{"formula": "O'3-NaNiO2", "sg": "C2/m", "case": "(100) surface, 10.0 Å film", "xc": "DFT (PBEsol)", "conduction band minimum below the vacuum level [eV]": 5.03}
{"formula": "Ga2AlAs3", "sg": "Imm2", "case": "(010) surface, 6.0 Å film", "xc": "DFT-LDA", "conduction band minimum below the vacuum level [eV]": 5.21}
{"formula": "(001)-oriented monoclinic Al₄GeO₈ surface", "sg": "C2/m", "case": "film 15.2 angstroms in thickness", "xc": "LAK", "conduction band minimum below the vacuum level [eV]": 3.97}
{"formula": "GeSi3", "sg": "Pmn21", "case": "(010) surface, 7.8 Å film, hydrogen-capped", "xc": "HSE06@PBE", "conduction band minimum below the vacuum level [eV]": 3.27}
{"formula": "(112̄0)-oriented rhombohedral LaNaO₂ surface", "sg": "R3̄m", "case": "film 7.2 angstroms in thickness", "xc": "HSE06@PBE", "conduction band minimum below the vacuum level [eV]": 1.09}
{"formula": "(010)-oriented monoclinic Al₃Ga₂InN₆ surface", "sg": "Cm", "case": "film 4.8 angstroms in thickness", "xc": "DFT (PBEsol)", "conduction band minimum below the vacuum level [eV]": 4.24}
{"formula": "monoclinic MoO₆W", "sg": "Pm", "case": "2D sheet, 2 layers thick", "xc": "HSE06@PBE", "remark": "doubtful", "conduction band minimum below the vacuum level [eV]": 6.44}
{"formula": "(112̄0)-oriented trigonal Hg₂SeTe surface", "sg": "P3m1", "case": "film 4.4 angstroms in thickness", "xc": "DFT-LDA", "conduction band minimum below the vacuum level [eV]": 3.95}
{"formula": "Ga2AlP3", "sg": "Imm2", "case": "(010) surface, 11.7 Å film", "xc": "DFT-LDA", "conduction band minimum below the vacuum level [eV]": 4.54}
{"formula": "(001)-oriented rock salt AgCl surface", "sg": "Fm3̄m", "case": "film 8.2 angstroms in thickness", "xc": "TPSS", "conduction band minimum below the vacuum level [eV]": 4.16, "measured": "AgCl (Fm-3m): electron affinity 3 eV"}
{"formula": "ZrNCl", "sg": "R-3m", "case": "sheet, 2 layers", "xc": "HSEsol", "conduction band minimum below the vacuum level [eV]": 4.51}
{"formula": "(100)-oriented monoclinic CdO₃Si surface", "sg": "C2/m", "case": "film 6.7 angstroms in thickness", "xc": "DFT-LDA", "conduction band minimum below the vacuum level [eV]": 5.22}
{"formula": "(010)-oriented orthorhombic Ge₂N₂O surface", "sg": "Cmc2₁", "case": "film 8.8 angstroms in thickness", "xc": "HSE06@PBE", "conduction band minimum below the vacuum level [eV]": 4.56}
{"formula": "O₂Si", "case": "(0001) slab, thickness ≈ 7 Å, S substituted for the outermost O", "xc": "DFT (PBEsol)", "conduction band minimum below the vacuum level [eV]": 4.43}
{"formula": "(010)-oriented orthorhombic BaCl₂ surface", "sg": "Pnma", "case": "film 9.4 angstroms in thickness", "xc": "DFT (PBEsol)", "conduction band minimum below the vacuum level [eV]": 1.65}
{"formula": "(112̄0)-oriented trigonal AlGaN₂ surface", "sg": "P3m1", "case": "film 9.4 angstroms in thickness", "xc": "HSE06 hybrid DFT", "conduction band minimum below the vacuum level [eV]": 3.01}
{"formula": "(112̄0)-oriented 2H-GeSi surface", "case": "slab thickness 9.8 Å, H-passivated", "xc": "r2SCAN meta-GGA", "conduction band minimum below the vacuum level [eV]": 3.14}
{"formula": "(110)-oriented chalcopyrite CuInSe₂ surface", "case": "film 8.2 angstroms in thickness", "xc": "DFT (PBEsol)", "conduction band minimum below the vacuum level [eV]": 4.38, "measured": "CuInSe2 (chalcopyrite, I-42d): electron affinity 4.58 eV (300 K)"}
{"formula": "(001)-oriented rock salt NSc surface", "case": "film 6.8 angstroms in thickness", "xc": "HSE06+D3(BJ)", "conduction band minimum below the vacuum level [eV]": 2.84}
{"formula": "(0001)-oriented β-N₄Si₃ surface", "case": "film 5.9 angstroms in thickness", "xc": "PBE+D3(BJ)", "conduction band minimum below the vacuum level [eV]": 3.88, "measured": "N4Si3 (amorphous): electron affinity 2 eV"}
{"formula": "(101̄0)-oriented wurtzite CdTe surface", "sg": "P6₃mc", "case": "film 12.1 angstroms in thickness", "xc": "r2SCAN meta-GGA", "conduction band minimum below the vacuum level [eV]": 3.87, "measured": "CdTe (F-43m): electron affinity 4.28 eV"}
{"formula": "(110)-oriented vacancy-ordered double perovskite Br₆Cs₂Pt surface", "sg": "Fm3̄m", "case": "film 11.3 angstroms in thickness", "xc": "DFT (PBEsol)", "conduction band minimum below the vacuum level [eV]": 5.02}
{"formula": "alpha-As", "case": "2D sheet, 2 layers thick", "xc": "DFT-LDA", "conduction band minimum below the vacuum level [eV]": 4.09}
{"formula": "(112̄0)-oriented trigonal AsIn₂N surface", "sg": "P3m1", "case": "film 7.7 angstroms in thickness", "xc": "PBE+D3(BJ)", "conduction band minimum below the vacuum level [eV]": 4.49}